crystal  space group  case  lab value  functional  remark  result
Zr2N  I4_1/amd  -  -  MS2  -  density of states within about 0.2 eV of the Fermi level 0.400 states/eV per atom
InAl2MgSr2  Cm  -  -  r2SCAN  -  density 3.647 g/cm³; mean distance to the nearest neighbour 3.040 Å; lattice constant a 11.59 Å; lattice constant b 4.920 Å; lattice constant c 8.049 Å; β of the conventional cell 133.0 °
NbYO4  I4_1/amd  -  -  PBEsol  -  longitudinal speed of sound in a polycrystal 6.370 km/s; transverse speed of sound in a polycrystal 2.999 km/s; elastic Debye temperature 413.4 K
Ag2ZnSiO4  Pc  -1% uniaxial strain along [001]  Ag2ZnSiO4 (Pc): a = 5.42 Å (powder X-ray diffraction, on the paper's own axes)  HSE06  -  lattice constant a 5.462 Å; lattice constant b 5.560 Å; lattice constant c 8.725 Å; density 5.885 g/cm³; mean distance to the nearest neighbour 1.852 Å; shortest distance from O to its first shell of neighbours 1.632 Å
Ga2LaGe2  P-3m1  -  -  r²SCAN+SOC  -  density of states within about 0.2 eV of the Fermi level 0.353 states/eV per atom
SnRuZr  P-62m  -  -  PBEsol  -  volume 18.3 Å³ per atom
BiIn2Pt4Ti4Sb  I-4  -  -  r2SCAN  -  lattice constant a 6.221 Å; lattice constant c 12.49 Å; density 10.53 g/cm³; mean distance to the nearest neighbour 2.659 Å; shortest distance from Sb to its first shell of neighbours 2.659 Å; longest distance from Sb to its first shell of neighbours 2.659 Å
SrCsH2F  P4/mmm  -  -  r²SCAN+D3(BJ)-ATM  -  static dielectric constant 13.9
GaCuMg2Se4  I-42m  -  -  HLE17  -  mean electron effective mass 0.22 electron masses
ScLiSeTe  P3m1  -  -  r2SCAN  -  hole mass (harmonic mean over directions) 0.330 m_e
BiZnI  Cmcm  -  -  PBEsol0  doubtful  calculated smallest direct gap 1.086 eV
Ca5SrSe6  C2/m  -  -  rSCAN  -  calculated band gap 2.51 eV
SrO2  Pa-3  -  -  r2SCAN  -  lowest optical phonon at the zone centre (negative if imaginary) 76.21 cm⁻¹; mean electronic relative permittivity 2.963; long-wavelength refractive index (mean over directions) 1.722; birefringence (extraordinary less ordinary index) 0.000
TiHf2CN2  I4/mmm  -  -  PBEsol  -  resistivity at 300 K 12.8 μΩ cm
ordered In0.2Ga0.2Al0.6Sb  R3m  -  -  PET-MAD-S 1.6 (machine-learned potential)  -  shear modulus (Hill average) 25.08 GPa; Young's modulus (Hill average) 64.14 GPa; elastic constant C11 86.35 GPa; elastic constant C12 31.33 GPa; elastic constant C13 26.11 GPa; elastic constant C33 94.89 GPa
ordered Mg0.25Zn0.75O  I-42m  under uniaxial strain of +0.5% in the [100] direction  -  rigid-ion Morse (force field)  -  volume 11.8 Å³ per atom
PdCaTe  F-43m  -  -  B1WC  -  calculated band gap 0.95 eV
BiMgRb  P4/nmm  -  -  PET-OMat-S (machine-learned potential)  -  elastic constant C44 9.73 GPa; Poisson's ratio (Hill average) 0.229; longitudinal speed of sound in a polycrystal 2.634 km/s; transverse speed of sound in a polycrystal 1.561 km/s; elastic Debye temperature 154.2 K
LiYSTe  P3m1  -  -  PET-MAD-S 1.6 (machine-learned potential)  -  volume 26.6 Å³ per atom
RhAsS  P213  -  -  PBEsol  without LO-TO splitting  highest zone-center phonon frequency 379 cm⁻¹
HfV2S4Se2  P-3m1  -  -  HISS  -  largest spin moment on one atom 1.731 μB
CuCNS  P6_3mc  under biaxial strain of -0.5% in the (10-10) plane  unstrained CuCNS (P63mc): band gap = 3.6 eV  r²SCAN+D3(BJ)-ATM  -  calculated band gap 2.17 eV
Ta5Cu  Cmmm  -  -  r²SCAN+SOC  -  volume 17.0 Å³ per atom
YMg2Sr  Fm-3m  -  -  WC  -  formation energy -0.04 eV per atom